According to DFT (PBEsol), BiInS₂ (P6̄m2, #187) has a lowest optical phonon at the zone centre (negative if imaginary) of -48.93 cm⁻¹. At the DFT (PBE) level, cubic BaF₂ (Fm3̄m, #225) (biaxially strained by -1% in the (110) plane) shows a lowest optical phonon at the zone centre (negative if imaginary) of 170.4 cm⁻¹ and a mean electronic relative permittivity of 2.327. As measured, unstrained BaF2 (fluorite, Fm-3m) has an electronic permittivity of 2.15 (298 K). According to DFT (PBE), MgPb (Pmma) (+3% biaxial strain in the (001) plane) has a lowest optical phonon at the zone centre (negative if imaginary) of 14.27 cm⁻¹. At the PET-OMAD-S+D3(BJ) (machine-learned potential) level, InY₃S₃Se₃ (R3m, #160) shows a lowest optical phonon at the zone centre (negative if imaginary) of 23.19 cm⁻¹. At the DFT (r2SCAN) level, lonsdaleite Si (ε_biax = -2.25% in the (0001) plane, all other strains zero) shows a lowest optical phonon at the zone centre (negative if imaginary) of 102.3 cm⁻¹. At the PET-MAD-S 1.6 (machine-learned potential) level, VHfTi₂Si₈ (C222, #21) shows a lowest optical phonon at the zone centre (negative if imaginary) of 149.2 cm⁻¹. According to MACE-MPA-0+D3(BJ) (machine-learned potential), TaLuO₄ (P4̄m2, #115) has a lowest optical phonon at the zone centre (negative if imaginary) of -91.90 cm⁻¹. At the DFT (r2SCAN) level, CaFCl (P6₃/mmc, #194) shows a lowest optical phonon at the zone centre (negative if imaginary) of 82.88 cm⁻¹, a mean electronic relative permittivity of 2.793, a long-wavelength refractive index (mean over directions) of 1.671 and a birefringence (extraordinary less ordinary index) of -0.016. In the lab, CaFCl (P4/nmm) shows a refractive index of 1.668 (at 589 nm, in the basal plane). According to MACE-MPA-0 (machine-learned potential), MnCdO₂ (R3m, #160) (remark: not the ground state) has a lowest optical phonon at the zone centre (negative if imaginary) of 66.01 cm⁻¹. At the MACE-MPA-0 (machine-learned potential) level, InCuO (P4322) shows a lowest optical phonon at the zone centre (negative if imaginary) of 21.39 cm⁻¹. At the vdW-DF-cx level, CdCl2-type CoCl₂ (-0.8% strain applied along the [112̄0] axis) shows a lowest optical phonon at the zone centre (negative if imaginary) of 162.6 cm⁻¹. At the PET-OMAD-S (machine-learned potential) level, PtAuSn8 (C222) shows a lowest optical phonon at the zone centre (negative if imaginary) of 40.69 cm⁻¹.